Simulation summary

AcMn2PaO8 (I-4) | r²SCAN+U shifted to the HSE06 gap | long-wavelength index of refraction: 2.26 | ion-clamped dielectric constant: 5.09 | refractive index at 589 nm: 2.39 | long-wavelength Δn: 0.188 | birefringence at 589 nm: 0.227 | direct absorption edge (α = 1 μm⁻¹): 2.77 eV
C11H12N2O (P21) | r²SCAN+rVV10 shifted to the HSE06 gap | long-wavelength index of refraction: 1.75 | ion-clamped dielectric constant: 3.05 | refractive index at 589 nm: 1.79 | long-wavelength Δn: 0.251 | birefringence at 589 nm: 0.279 | Abbe coefficient: 26
CuCd2Cl6 (C2/m) | r²SCAN+rVV10 shifted to the HSE06 gap | long-wavelength index of refraction: 1.88 | ion-clamped dielectric constant: 3.53 | refractive index at 589 nm: 1.97 | long-wavelength Δn: 0.058 | birefringence at 589 nm: 0.079 | direct absorption edge (α = 1 μm⁻¹): 2.39 eV
CaPt(PO4)2 (P-3) | r²SCAN shifted to the HSE06 gap | long-wavelength index of refraction: 1.94 | ion-clamped dielectric constant: 3.76 | refractive index at 589 nm: 1.99 | long-wavelength Δn: 0.089 | birefringence at 589 nm: 0.099 | Abbe coefficient: 25
Li3CeY2Te6 (C2/m) | r²SCAN+rVV10 shifted to the HSE06 gap | long-wavelength index of refraction: 2.52 | ion-clamped dielectric constant: 6.33 | refractive index at 589 nm: 2.68 | long-wavelength Δn: 0.083 | birefringence at 589 nm: 0.116 | direct absorption edge (α = 1 μm⁻¹): 3.33 eV
NaBaInSe3 (Cmcm) | r²SCAN+rVV10 shifted to the HSE06 gap | long-wavelength index of refraction: 2.39 | ion-clamped dielectric constant: 5.71 | refractive index at 589 nm: 2.68 | long-wavelength Δn: 0.043 | birefringence at 589 nm: 0.075 | direct absorption edge (α = 1 μm⁻¹): 2.06 eV
Ti3NbO8 (C2/m) | r²SCAN+U shifted to the HSE06 gap | long-wavelength index of refraction: 2.59 | ion-clamped dielectric constant: 6.71 | refractive index at 589 nm: 2.69 | long-wavelength Δn: 0.447 | birefringence at 589 nm: 0.490 | direct absorption edge (α = 1 μm⁻¹): 1.26 eV
CaRh2O4 (Pnma) | r²SCAN shifted to the HSE06 gap | long-wavelength index of refraction: 2.56 | ion-clamped dielectric constant: 6.58 | refractive index at 589 nm: 2.72 | long-wavelength Δn: 0.045 | birefringence at 589 nm: 0.033 | Abbe coefficient: 12
MgCd2P2 (P-3m1) | r²SCAN shifted to the HSE06 gap | long-wavelength index of refraction: 3.45 | ion-clamped dielectric constant: 11.9 | refractive index at 589 nm: 4.35 | long-wavelength Δn: 0.215 | birefringence at 589 nm: 0.321 | direct absorption edge (α = 1 μm⁻¹): 1.23 eV
AcVAsO6 (P312) | r²SCAN+U shifted to the HSE06 gap | long-wavelength index of refraction: 1.99 | ion-clamped dielectric constant: 3.96 | refractive index at 589 nm: 2.03 | long-wavelength Δn: 0.055 | birefringence at 589 nm: 0.067 | Abbe coefficient: 29
CsPm(SeO4)2 (P-3) | r²SCAN shifted to the HSE06 gap | long-wavelength index of refraction: 1.61 | ion-clamped dielectric constant: 2.59 | refractive index at 589 nm: 1.63 | long-wavelength Δn: 0.025 | birefringence at 589 nm: 0.026 | Abbe coefficient: 54
PbAc2Br2 (R-3m) | r²SCAN shifted to the HSE06 gap + spin-orbit coupling | long-wavelength index of refraction: 3.26 | ion-clamped dielectric constant: 10.6 | refractive index at 589 nm: 2.61 | long-wavelength Δn: 0.714 | birefringence at 589 nm: 1.027 | direct absorption edge (α = 1 μm⁻¹): 0.79 eV
Pb4Te2SeS (P2/m) | r²SCAN+rVV10 shifted to the HSE06 gap | long-wavelength index of refraction: 4.29 | ion-clamped dielectric constant: 18.4 | refractive index at 589 nm: 6.40 | long-wavelength Δn: 0.032 | birefringence at 589 nm: 0.317 | direct absorption edge (α = 1 μm⁻¹): 1.22 eV
AgCuScF6 (C2/c) | r²SCAN shifted to the HSE06 gap | long-wavelength index of refraction: 1.55 | ion-clamped dielectric constant: 2.41 | refractive index at 589 nm: 1.58 | long-wavelength Δn: 0.084 | birefringence at 589 nm: 0.109 | Abbe coefficient: 22
Rb2SrThS4 (P2/m) | r²SCAN+rVV10 shifted to the HSE06 gap | long-wavelength index of refraction: 2.08 | ion-clamped dielectric constant: 4.32 | refractive index at 589 nm: 2.17 | long-wavelength Δn: 0.094 | birefringence at 589 nm: 0.114 | Abbe coefficient: 16
CuGaP2Cl4 (Ccce) | r²SCAN+rVV10 shifted to the HSE06 gap | long-wavelength index of refraction: 2.00 | ion-clamped dielectric constant: 4.01 | refractive index at 589 nm: 2.07 | long-wavelength Δn: 0.105 | birefringence at 589 nm: 0.127 | Abbe coefficient: 21
Sr6Si2O (P21/c) | r²SCAN shifted to the HSE06 gap | long-wavelength index of refraction: 3.55 | ion-clamped dielectric constant: 12.6 | refractive index at 589 nm: 4.24 | long-wavelength Δn: 0.262 | birefringence at 589 nm: 0.248 | direct absorption edge (α = 1 μm⁻¹): 0.81 eV
InHfTaO6 (P-31c) | r²SCAN shifted to the HSE06 gap | long-wavelength index of refraction: 2.07 | ion-clamped dielectric constant: 4.27 | refractive index at 589 nm: 2.11 | long-wavelength Δn: 0.129 | birefringence at 589 nm: 0.136 | Abbe coefficient: 35
LiY(BH4)4 (P-42m) | r²SCAN+rVV10 shifted to the HSE06 gap | long-wavelength index of refraction: 1.61 | ion-clamped dielectric constant: 2.60 | refractive index at 589 nm: 1.63 | long-wavelength Δn: 0.040 | birefringence at 589 nm: 0.043 | Abbe coefficient: 43
rruffite (Ca2Cu(AsO4)2·2H2O) | r²SCAN shifted to the HSE06 gap | long-wavelength index of refraction: 1.67 | ion-clamped dielectric constant: 2.81 | refractive index at 589 nm: 1.69 | long-wavelength Δn: 0.039 | birefringence at 589 nm: 0.043 | Abbe coefficient: 63
C5H12BaCl2O11P2 (C2/m) | r²SCAN+rVV10 shifted to the HSE06 gap | long-wavelength index of refraction: 1.60 | ion-clamped dielectric constant: 2.57 | refractive index at 589 nm: 1.62 | long-wavelength Δn: 0.033 | birefringence at 589 nm: 0.034 | Abbe coefficient: 61
Fr2AgIrF6 (Fm-3m) | r²SCAN shifted to the HSE06 gap | long-wavelength index of refraction: 1.71 | ion-clamped dielectric constant: 2.92 | refractive index at 589 nm: 1.73 | Abbe coefficient: 49 | direct absorption edge (α = 1 μm⁻¹): 5.50 eV | computed absorption onset relative to the band gap: 2.00 eV
MgCrO3 (Pnma) | r²SCAN+U shifted to the HSE06 gap | long-wavelength index of refraction: 3.01 | ion-clamped dielectric constant: 9.04 | refractive index at 589 nm: 3.46 | long-wavelength Δn: 0.461 | birefringence at 589 nm: 1.390 | direct absorption edge (α = 1 μm⁻¹): 1.82 eV
M'-type LuTaO4 | r²SCAN shifted to the HSE06 gap | long-wavelength index of refraction: 2.06 | ion-clamped dielectric constant: 4.26 | refractive index at 589 nm: 2.10 | long-wavelength Δn: 0.100 | birefringence at 589 nm: 0.108 | Abbe coefficient: 44 [experiment: electronic permittivity = 4.18 (M'-type fergusonite, P2/a, ceramic, 300 K, infrared reflectivity fit)]
Na3PmBi2Te6 (C2/m) | r²SCAN+rVV10 shifted to the HSE06 gap | long-wavelength index of refraction: 3.21 | ion-clamped dielectric constant: 10.3 | refractive index at 589 nm: 4.03 | long-wavelength Δn: 0.291 | birefringence at 589 nm: 0.720 | direct absorption edge (α = 1 μm⁻¹): 2.44 eV
Cs3KAg2As2 (Pm) | r²SCAN+rVV10 shifted to the HSE06 gap | long-wavelength index of refraction: 2.59 | ion-clamped dielectric constant: 6.72 | refractive index at 589 nm: 3.26 | long-wavelength Δn: 0.333 | birefringence at 589 nm: 0.984 | direct absorption edge (α = 1 μm⁻¹): 1.85 eV
MnTiO4 (Cccm) | r²SCAN+U shifted to the HSE06 gap | long-wavelength index of refraction: 2.37 | ion-clamped dielectric constant: 5.63 | refractive index at 589 nm: 2.49 | long-wavelength Δn: 0.167 | birefringence at 589 nm: 0.186 | Abbe coefficient: 15
Li2CdSiO4 (Pmn21) | r²SCAN shifted to the HSE06 gap | long-wavelength index of refraction: 1.71 | ion-clamped dielectric constant: 2.92 | refractive index at 589 nm: 1.73 | long-wavelength Δn: 0.026 | birefringence at 589 nm: 0.028 | Abbe coefficient: 47
C12H20MgN2 (P-1) | r²SCAN+rVV10 shifted to the HSE06 gap | long-wavelength index of refraction: 1.72 | ion-clamped dielectric constant: 2.95 | refractive index at 589 nm: 1.79 | long-wavelength Δn: 0.271 | birefringence at 589 nm: 0.341 | direct absorption edge (α = 1 μm⁻¹): 2.62 eV
ScAuGe (F-43m) | r²SCAN shifted to the HSE06 gap | long-wavelength index of refraction: 4.23 | ion-clamped dielectric constant: 17.9 | refractive index at 589 nm: 5.43 | direct absorption edge (α = 1 μm⁻¹): 1.27 eV | computed absorption onset relative to the band gap: 0.77 eV | direct absorption edge (α = 10 μm⁻¹): 1.51 eV
BaIn(BF4)F2 (P1) | r²SCAN shifted to the HSE06 gap | long-wavelength index of refraction: 1.63 | ion-clamped dielectric constant: 2.64 | refractive index at 589 nm: 1.66 | long-wavelength Δn: 0.024 | birefringence at 589 nm: 0.035 | Abbe coefficient: 26
K4HfSe4 (P42/nmc) | r²SCAN+rVV10 shifted to the HSE06 gap | long-wavelength index of refraction: 1.97 | ion-clamped dielectric constant: 3.89 | refractive index at 589 nm: 2.06 | long-wavelength Δn: 0.014 | birefringence at 589 nm: 0.017 | Abbe coefficient: 14